Simulation summary

formula  space group  method  remark  formation energy per atom [eV atom⁻¹]  experiment
MgRhCuZn  Pmmm  hybrid DFT (HSE06)  -  -0.42  -
orthorhombic ZrAgGa  Amm2  hybrid DFT (HSE06)  -  -0.37  -
orthorhombic In2Al2P3Bi  Amm2  DFT (LDA)  -  -0.23  -
tetragonal Ti2Au2NiCuZn2  P-4m2  DFT (PBEsol)  -  -0.31  -
FrK3I4  Cmmm  rev-vdW-DF2  -  -1.72  -
monoclinic Nb3CN2  Cm  SOGGA11  -  -0.99  -
rhombohedral Sc2ZnSnO6  R3  DFT (PBEsol)  -  -2.60  -
orthorhombic HfTaMo4  Cmmm  DFT (PBEsol)  -  -0.14  -
BaMg2Ge2  I4/mmm  rev-vdW-DF2  doubtful: it includes the strain energy of another functional's geometry  -0.49  -
cubic CdRh2In  Fm-3m  MS-PBEl  doubtful: it includes the strain energy of another functional's geometry  -0.28  -
monoclinic Bi2TeSe2  C2/m  PET-OMat-S+D3(BJ) (machine-learned potential)  -  -0.35  Bi2TeSe2 (R-3m): formation enthalpy = -128 kJ/mol, or -0.265 eV/atom
tetragonal Hf2Rh  I4/mcm  DFT (LDA)  doubtful: it includes the strain energy of another functional's geometry  -0.55  Hf2Rh (Fd-3m): formation enthalpy = -201 kJ/mol, or -0.693 eV per atom (give or take 0.016)